According to PET-OMat-S (machine-learned potential), PdAuIn$_{2}$ [P4/mmm] has a bulk modulus of 95 GPa.
According to MACE-MPA-0 (machine-learned potential), B$_{5}$N$_{2}$P$_{2}$As [Imm2] (remark: doubtful: it relaxed to a cell whose proportions differ from the given one's by over 8%) has a bulk modulus of 217 GPa.
At the PBEsol level, IrNiCu [I4mm] shows a bulk modulus of 243 GPa.
At the HSE06 level, VZn2Al [P4/mmm] shows a bulk modulus of 126 GPa.
At the HSEsol level, LaAgMg$_{3}$In$_{2}$ [P$\bar{4}$m2] shows a bulk modulus of 53 GPa.
At the PBEsol level, CoNiAu$_{2}$Sn$_{8}$ [I4/mmm] shows a bulk modulus of 85 GPa.
According to rev-vdW-DF2, Mg$_{2}$In$_{2}$Se$_{5}$ [P$\bar{3}$m1] has a bulk modulus of 35 GPa.
According to PBEsol, trigonal barium silicide (at 1 GPa) has a bulk modulus of 62 GPa. Experimentally, BaSi2 (Pnma) has a bulk modulus of 27.94 GPa (powder, high-pressure X-ray diffraction).